Computed values

Task: estimate the derived from r²SCAN and from AFQMC on cohesion (with the RPA's size correction) result for CdSb2O6 (space group P-31m, #162).
Answer: cohesive energy by AFQMC per volume 0.319 eV/Å³

Q: What does DFT-PBE give for CsCuS (space group Cmcm, #63)?
A: The volume is 38.9 Å³ per atom.

Q: What does DFT-r2SCAN give for FeRhIr (space group Cmmm)?
A: The energy of formation is -0.11 eV per atom.

Q: What does DFT-PBE give for NdNbN2 (space group Fd-3m)?
A: The bulk modulus is 214 GPa.

Q: What does DFT-r2SCAN give for La2Rh3Ir3B4 (space group P6/mmm, #191)?
A: The shear modulus is 104 GPa and the Young's modulus is 271 GPa.

Task: estimate the the RPA on formation and cohesion (on PBEsol's orbitals) result for rock-salt LaN (space group Fm-3m).
Answer: formation energy by the RPA -1.35 eV per atom
In the lab, it shows a formation enthalpy of -72 kcal/mol (298 K).

Q: What does DFT-r2SCAN give for Mn3FeAs2 (space group P-4m2, #115)?
A: The calculated band gap is 0.00 eV.

Task: estimate the PBEsol, harmonic result for Hf2Al3C4 (space group P63/mmc, #194).
Answer: lowest optical phonon at Γ (negative if imaginary) by PBEsol 54 cm⁻¹, highest phonon at Γ without the LO shift by PBEsol 812 cm⁻¹, lowest phonon among the waves that double the cell (negative if imaginary) by PBEsol -34 cm⁻¹, most imaginary phonon (negative, or 0 if there is none) by PBEsol -55 cm⁻¹ and top of the phonon spectrum by PBEsol 843 cm⁻¹

Task: estimate the DFT-PBE result for CsCl-type YRh.
Answer: energy of formation -0.83 eV per atom
In experiments on YRh (Pm-3m), the formation enthalpy is -152 kJ/mol.

Q: What does DFT-r2SCAN give for BaB2S2O10 (space group P3221, #154)?
A: The energy of formation is -2.13 eV per atom.

Q: What does r²SCAN+U give for Rb2CoPdF6 (space group Fm-3m)?
A: The energy of formation is -2.38 eV per atom.

Task: estimate the DFT-r2SCAN result for Pt5In4Al2 (space group P3m1, #156).
Answer: energy of formation -0.65 eV per atom